According to vdW-DF-C09, Al4CaBaSe4Te4 (space group C222) has a calculated smallest direct gap of 2.516 eV.
According to PET-OMat-S (machine-learned potential), NaIn2TiCl6 (space group R-3) has a lowest optical phonon at the zone centre (negative if imaginary) of 29.22 cm⁻¹.
According to DFT (PBEsol), Nb4AgCu3O12 (space group P1) has a calculated band gap of 0.72 eV.
At the PET-OMat-S (machine-learned potential) level, Pt9RuW2 (space group P4/mmm) shows an elastic constant C44 of 105.0 GPa, a Poisson's ratio (Hill average) of 0.355, a longitudinal speed of sound in a polycrystal of 4.243 km/s, a transverse speed of sound in a polycrystal of 2.009 km/s and an elastic Debye temperature of 269.8 K.
According to DFT (PBEsol), Fe2TeS6 (space group P42/mnm) has a volume of 17.8 Å³ per atom.
According to DFT (PBEsol), TiNbNiAl5 (space group P2) has a volume of 15.0 Å³ per atom.
According to WC, MnCu2SiS3Se (space group Cm) has a net moment of 0.62 μB per atom.
According to HSE06 hybrid DFT, HgGeO3 (space group R-3c) has a calculated smallest direct gap of 1.617 eV.
According to rVV10, Al4CuCo3 (space group P3m1) has an elastic constant C13 of 84.58 GPa, an elastic constant C33 of 188.2 GPa, an elastic constant C44 of 36.74 GPa, a largest spin moment on one atom of 1.386 μB, a Poisson's ratio (Hill average) of 0.351 and a longitudinal speed of sound in a polycrystal of 5.626 km/s.
According to r2SCAN meta-GGA, NbW7 (space group P4/mmm) has a density of states within about 0.2 eV of the Fermi level of 0.341 states/eV per atom.
According to SCC-DFTB+LJ (tight binding), C34H22S4 (space group C2/m) (at 1 GPa) (remark: doubtful) has a mean electron mass of 5.32 electron masses.
At the r²SCAN+D3(BJ) level, face-centered cubic argon shows a shear modulus (Hill average) of 1.90 GPa, a Young's modulus (Hill average) of 4.74 GPa, an elastic constant C11 of 4.65 GPa, an elastic constant C12 of 2.41 GPa and an elastic constant C44 of 2.69 GPa. As measured, it has a shear modulus of 1 GPa (solid, 76.8 K, Hill average of single-crystal elastic constants), a Young's modulus of 2.6 GPa (solid, 76.8 K, Hill average of single-crystal elastic constants), a C11 of 2.38 GPa (solid, single crystal, 82.3 K, Brillouin scattering), a C12 of 1.56 GPa (solid, single crystal, 82.3 K, Brillouin scattering) and a C44 of 1.17 GPa (single crystal, 82 K, Brillouin scattering).
At the DFT-LDA level, titanium digermanide (space group I4/mmm) shows an energy of formation of -0.30 eV per atom.
At the DFT (PBEsol) level, UNa4O5 (space group I4/m) shows a lowest optical phonon at the zone centre (negative if imaginary) of 107.5 cm⁻¹, a mean electronic relative permittivity of 3.524, a long-wavelength refractive index (mean over directions) of 1.877 and a birefringence (extraordinary less ordinary index) of 0.107.
At the SOGGA level, Nb2Se (space group P4/nmm) (+1% biaxial strain in the (001) plane) shows a density of states within about 0.2 eV of the Fermi level of 0.630 states/eV per atom.
At the r²SCAN+D3(BJ) level, PtCuF4 (space group Immm) shows a density of states within about 0.2 eV of the Fermi level of 0.257 states/eV per atom, a spin polarisation near the Fermi level of -81.70 % and a largest spin moment on one atom of 0.571 μB.
At the HSE06 hybrid DFT level, PdNiK4S4 (space group C2/m) (-2.4% biaxial strain in the (001) plane) shows a volume of 22.9 Å³ per atom.
At the DFT (PBEsol) level, Sc3TiN2 (space group P63/mmc) (at 6 GPa) shows a density of states within about 0.4 eV of the Fermi level of 0.705 states/eV per atom.
At the r2SCAN meta-GGA level, PtCo3N (space group P-4m2) (remark: not the ground state) shows a volume of 11.0 Å³ per atom.
According to MACE-MPA-0 (machine-learned potential), RuPd8Fe2 (space group C2/m) has a bulk modulus of 172 GPa.
According to MS-B86bl, NbV2TiO8 (space group P2/m) (at 2.5 GPa) has a density of states within about 0.4 eV of the Fermi level of 0.304 states/eV per atom, a spin polarisation near the Fermi level of 96.24 % and a largest spin moment on one atom of 1.433 μB.
According to r²SCAN+rVV10, Pb2SeBr2 (space group R-3m) has a lattice constant a of 4.368 Å, a lattice constant c of 29.65 Å, a density of 6.643 g/cm³, a mean distance to the nearest neighbour of 3.048 Å, a shortest distance from Se to its first shell of neighbours of 3.087 Å and a longest distance from Se to its first shell of neighbours of 3.087 Å.
According to PET-OMat-S (machine-learned potential), perovskite lutetium nickelate (space group Pnma) (+6.75% shear strain between [010] and [100]) has an energy relative to the unstrained cell of 14.33 meV/atom and a shear stress of 6.403 GPa.
At the HISS level, Sn6Ru5Mn (space group C2/m) shows a density of states within about 0.4 eV of the Fermi level of 0.252 states/eV per atom, a spin polarisation near the Fermi level of -20.62 % and a largest spin moment on one atom of 4.243 μB.
At the BLYP level, HfCuIn (space group P-62m) shows a density of states within about 0.2 eV of the Fermi level of 0.415 states/eV per atom.
At the MS1 level, SnAu2Sb2 (space group R-3m) shows a density of states within about 0.2 eV of the Fermi level of 0.470 states/eV per atom.
At the DFT (PBEsol) level, Pt6MnIn5 (space group Immm) shows a calculated band gap of 0.00 eV.
According to DD-RSH-CAM, SrCs2Te2O8 (space group R-3m) has a calculated smallest direct gap of 7.132 eV.
At the DFT (PBEsol) level, TlMgO6Br (space group P-31c) shows a volume of 11.6 Å³ per atom.
At the DFT (PBEsol) level, In2Cu2Mg3 (space group R-3m) shows a volume of 18.7 Å³ per atom.
According to DFT (PBEsol), Al2PAs (space group Pmn21) (-1.2% uniaxial strain along [010]) has a hole mass (harmonic mean over directions) of 0.375 m_e, an energy relative to the unstrained cell of 1.131 meV/atom and a uniaxial stress, positive in tension of -1.356 GPa.
At the HSE06 hybrid DFT level, α-ditantalum carbide (space group P-3m1) (+3.38% shear strain between [1-100] and [0001]) shows a calculated band gap of 0.00 eV. In experiments on unstrained Ta2C (P-3m1), the band gap is 0 eV (a metal, no gap).